Calculated properties

formula & symmetry & theory & remark & maximum zone-center phonon frequency (no LO-TO splitting) [1/cm] & lab value \\
\hline
monoclinic strontium cobalt tungstate & - & r2SCAN+U & without LO-TO splitting & 837 & Sr2CoWO6 (I4/m): highest zone-centre phonon = 850 cm⁻¹ (powder, 295 K, unpolarised Raman scattering) \\
BeCdGe2P4 & I-4 & r²SCAN & without LO-TO splitting & 520 & - \\
MnInF5 & C2/c & r2SCAN+U & without LO-TO splitting & 580 & - \\
silver diphosphide (AgP2) & P21/c & r²SCAN & without LO-TO splitting & 473 & - \\
Sr3La4O9 & Cc & r²SCAN & without LO-TO splitting & 514 & - \\
HgInPSe & R3m & r2SCAN+rVV10 & without LO-TO splitting & 307 & - \\
HoSeF & Pnma & r²SCAN & without LO-TO splitting & 475 & - \\
SrSn4Se5 & Immm & r2SCAN+rVV10 & has imaginary modes; without LO-TO splitting & 185 & - \\
BaNiC2 & Amm2 & r²SCAN & without LO-TO splitting & 1526 & - \\
Pr3ReO7 & Cmcm & r²SCAN & has imaginary modes; without LO-TO splitting & 755 & - \\
B2 LaZn & - & r²SCAN & has imaginary modes; without LO-TO splitting & 117 & - \\
Zn2In2S5 & R3m & r2SCAN+rVV10 & without LO-TO splitting & 401 & - \\
MoRu3 & P63/mmc & r²SCAN & without LO-TO splitting & 237 & - \\
BiNiTeO6 & P-31c & r2SCAN+U & has imaginary modes; without LO-TO splitting & 661 & - \\
PtAlO4 & I41md & r²SCAN & without LO-TO splitting & 779 & - \\
AgScP2S6 & P-31c & r2SCAN+rVV10 & without LO-TO splitting & 567 & - \\
YPdIn & P-62m & r²SCAN & without LO-TO splitting & 169 & - \\
rubidium disilicate (Rb2Si2O5) & C2/c & r²SCAN & has imaginary modes; without LO-TO splitting & 1164 & - \\
Ca4Ti3O10 & I4/mmm & r²SCAN & has imaginary modes; without LO-TO splitting & 798 & - \\
MgNiO2 & I41/amd & r2SCAN+U & without LO-TO splitting & 520 & - \\
Fr2RbV3F12 & R-3 & r2SCAN+U & has imaginary modes; without LO-TO splitting & 580 & - \\
Ba4OBr6 & P63mc & r2SCAN+rVV10 & without LO-TO splitting & 318 & - \\
PdPtF6 & R-3 & r²SCAN & without LO-TO splitting & 568 & - \\
BaCrF6 & C2/m & r2SCAN+U & has imaginary modes; without LO-TO splitting & 617 & - \\
Ba5V5O14 & C2/m & PBEsol+U & has imaginary modes; without LO-TO splitting & 850 & - \\
Ca2(O2)F2 & C2/m & r²SCAN & without LO-TO splitting & 896 & - \\
Al2CS & I-42d & r²SCAN & without LO-TO splitting & 767 & - \\
VRhAs & Pnma & r²SCAN & without LO-TO splitting & 300 & - \\
strontium gallate (SrGa2O4) & P21 & r²SCAN & without LO-TO splitting & 790 & - \\
manganese tetrafluoride (MnF4) & P21/c & r2SCAN+U+rVV10 & without LO-TO splitting & 766 & - \\
Ba2AgInO4 & P4/mmm & r²SCAN & without LO-TO splitting & 660 & - \\
Ni3CoF8 & C222 & r2SCAN+U & without LO-TO splitting & 491 & - \\